First-principles data

PET-OMAD-S (machine-learned potential) run on ScTaC2 (R-3m), +0.8% biaxial strain in the (0001) plane finished: lowest zone-center optical phonon frequency (negative if imaginary) = 188.6 cm^-1
PBE+D3(BJ) run on ordered W0.5Mo0.5S2 (P-3m1), -1% biaxial strain in the (0001) plane finished: unit cell dimension a = 3.119 Å, unit-cell edge length c = 24.28 Å, density ρ = 6.622 g/cm³, ⟨d_NN⟩ = 2.397 Å, shortest bond length from S to its first coordination sphere = 2.393 Å, maximum distance from S to its first-shell neighbors = 2.401 Å
GGA-PBE run on Li4SrSe2Br2 (P4/mmm), +1.5% uniaxial strain along [110] finished: mean transverse strain ε_trans = -0.357 %
PBEsol+D3(BJ) run on SnSiGe2O8 (P2/m), +2.25% shear strain between [001] and [010] (remark: doubtful: the differences between the cells may be largely numerical noise or rounding) finished: hole effective mass (harmonic mean over directions) = 1.431 m₀
SCAN run on VNbCN (P3m1) finished: cell volume per atom = 10 Å³ per atom
GW (G₀W₀@PBE) run on CdBeSSe (P3m1) finished: computed energy band gap = 1.9 eV
HSE run on ordered BeS0.8Se0.2 (I-4m2) finished: computed energy band gap = 3.7 eV
GGA-PBE run on BaSrHfSnO6 (Pmmm), -1.6% uniaxial strain along [010] (remark: doubtful) finished: hole effective mass (harmonic mean over directions) = 1.197 m₀
GGA-PBEsol run on lutetium oxide (P-4m2), on the lattice of Gd2O3 finished: computed smallest valence-to-conduction band gap at the same k-point = 1.194 eV; vs measured: unstrained Lu2O3 (Ia-3): band gap 5.79 eV (optical spectra)
RPBE run on CrTiHfN3 (I4mm) finished: computed energy band gap = 0.0 eV
GGA-PBE run on ordered ZnSe0.75Te0.25 (Cm) (remark: without LO-TO splitting) finished: highest phonon wavenumber at q = 0 (without LO–TO splitting) = 208 cm^-1
PBE+D3(BJ) run on Al2Ga6Te3Se3S2 (Pm), at 4.5 GPa finished: hole effective mass (harmonic mean over directions) = 0.249 m₀